First-principles data

PBEsol predicts that tetragonal IrMo2Ni (space group P4/mmm, #123) has a density of states within about 0.2 eV of the Fermi energy of 0.722 states/eV per atom, an average band velocity magnitude at EF of 4.156 10⁵ m/s, a modulus of rigidity (Hill average) of 146.1 GPa, a Hill-averaged Young's modulus of 377.3 GPa, a single-crystal elastic constant C11 of 405.4 GPa and a single-crystal elastic constant C12 of 259.1 GPa.
PBEsol gives Ti3Ni2Ga (space group P4/mmm) (on the lattice of Sc3Ni2Ga) a density of states within about 0.2 eV of the Fermi energy of 1.469 states/eV per atom, a spin polarization around the Fermi energy of 7.65 %, a largest local spin magnetic moment μ_spin of 0.248 Bohr magnetons, a direction-averaged Drude plasma frequency of 3.360 eV, an unscreened plasma energy in the basal plane of 3.550 eV and a Drude plasma energy ħω_p along the c axis of 2.946 eV.
HSE06 gives trigonal Al2C2Ti3V (space group P3m1, #156) (remark: doubtful: the average over energy may be far from the value at the Fermi level itself, and can even change the other way) a density of states within about 0.2 eV of the Fermi energy of 0.246 states/eV per atom.
PET-OMat-S (machine-learned potential) predicts that trigonal Ge2Si3Sn (space group P3m1, #156) has an enthalpy of formation of 0.10 eV/atom.
r²SCAN+D3(BJ) predicts that CsScTe2 (space group P63/mmc) has a V/N of 35.4 Å3/atom.
PBEsol gives GaInF4 (space group C2/c) (remark: without LO-TO splitting) an ω_max(Γ) of 571 cm-1.
Experiment gives unstrained Sb2Te3 (R-3m) a highest zone-centre phonon of 166.4 cm⁻¹ (Raman). rVV10 predicts that tellurantimony (Sb2Te3) (under +1.2% shear between [11-20] and [0001]) (remark: without LO-TO splitting) has an ω_max(Γ) of 155 cm-1.
As measured, AlN (adamantine, P63mc) has a band gap of 6.2 eV (300 K). r²SCAN0 predicts that AlN (space group R3m) has a calculated electronic band gap of 6.27 eV.
PBEsol predicts that monoclinic Ag2O4SiZn (space group Pc, #7) (+1.5% (001) biaxial strain) has an E_strained − E_unstrained of 1.898 meV atom⁻¹ and a mean in-plane stress σ∥ (positive = tensile) of 1.593 GPa.
PET-OMAD-S (machine-learned potential) predicts that orthorhombic As2Ga4NP (space group Amm2, #38) has a V/N of 18.9 Å3/atom.
HSE06 predicts that MoTaW4 (space group Cmmm) has an enthalpy of formation of -0.07 eV/atom.
TPSS gives orthorhombic CGe3PbSi3 (space group Amm2, #38) (+0.75% (010) biaxial strain) a calculated electronic band gap of 0.00 eV.
PBEsol predicts that rhombohedral Au3In2Zr2 (space group R-3m, #166) has a lowest optical phonon frequency at Γ (imaginary shown as negative) of 20.23 cm-1.
HSE06 predicts that Mo4InB2P (space group P-6m2) has a calculated electronic band gap of 0.00 eV.
PBEsol predicts that HfZrCN (space group P-6m2) has a calculated electronic band gap of 0.00 eV.
r²SCAN gives monoclinic As2AuCs4Li (space group C2/m, #12) an enthalpy of formation of -0.62 eV/atom.
Experiment gives unstrained MgSe (zinc blende, F-43m) a band gap of 4.05 eV (300 K). r²SCAN+rVV10 gives MgSe (space group P42/mnm) (+3.38% shear strain between [001] and [110]) a calculated electronic band gap of 3.23 eV.
HSE06 gives tetragonal As2CdPb (space group P-4m2, #115) (lattice fixed to that of CdSnAs2) a calculated electronic band gap of 0.00 eV.
r²SCAN+SOC predicts that monoclinic LiMg2 (space group C2/c, #15) has a density of states within about 0.2 eV of the Fermi energy of 0.408 states/eV per atom.
optB88-vdW gives monoclinic GePbY (space group Pm, #6) (remark: doubtful) a density of states within about 0.4 eV of the Fermi energy of 0.460 states/eV per atom.
r²SCANh gives trigonal AgTe2Y (space group P3m1, #156) a calculated Eg^dir of 2.409 eV.
When CLi2N2 (I4/mmm) is measured, the volume is 11.78 Å³/atom (diffraction). MACE-MPA-0 (machine-learned potential) predicts that rhombohedral CLi2N2 (space group R-3m, #166) has a V/N of 11.2 Å3/atom.
PBEsol predicts that AuCuIn4 (space group P4/mmm) (+1% biaxial strain in the (110) plane) has a lowest optical phonon frequency at Γ (imaginary shown as negative) of 64.67 cm-1.
PBEsol+DMFT gives YMoC2 (space group P63/mmc) (on the lattice of ScMoC2) a maximum PM-phase persistent d-shell moment of 0.063 Bohr magnetons, a largest equal-time local magnetic moment of any d shell of 1.702 Bohr magnetons and a quasiparticle mass renormalization of 1.039.
r²SCAN predicts that RbCrS2 (space group R3m) (+2% biaxial strain in the (10-10) plane, other dimensions held) has a net spin moment of 0.75 μB/atom.
In experiments on BN (r-BN, R3m) at ambient pressure, a = 2.504, c = 10.01 Å. In experiments on BN (rhombohedral, R3m) at ambient pressure, the density is 2.25 g/cm³. r²SCAN+rVV10 predicts that rhombohedral BN (under 1.5 GPa) has a unit-cell edge length a of 2.499 Å, a unit-cell edge length c of 9.387 Å, a ρ of 2.436 g/cc, an average nearest-neighbour interatomic distance of 1.443 Å, a shortest N nearest-neighbour distance of 1.443 Å and a longest N–neighbour distance in the first coordination sphere of 1.443 Å.
HISS+SOC predicts that LaCu2InO4 (space group P-3m1) (-3% biaxial strain in the (0001) plane) has a calculated electronic band gap of 2.69 eV.
HISS gives Ga2Al2As3Sb (space group C2) (-2% biaxial strain in the (001) plane) a calculated Eg^dir of 1.810 eV, an E_strained − E_unstrained of 8.888 meV atom⁻¹ and a mean in-plane stress σ∥ (positive = tensile) of -3.028 GPa.
HSE06+D3(BJ) predicts that trigonal ordered ZrS1.5Te0.5 (space group P3m1, #156) has an enthalpy of formation of -1.65 eV/atom.
PBEsol predicts that rhombohedral As2Cs2K2Zn (space group R-3m, #166) (lattice fixed to that of Cs2K2ZnSb2) (remark: without LO-TO splitting) has an ω_max(Γ) of 290 cm-1.
EAM (force field) predicts that tetragonal AuPd3 (space group I4/mmm, #139) has a V/N of 15.3 Å3/atom.
MS2 gives Ni2Si3 (space group P63/mmc) an enthalpy of formation of -0.25 eV/atom.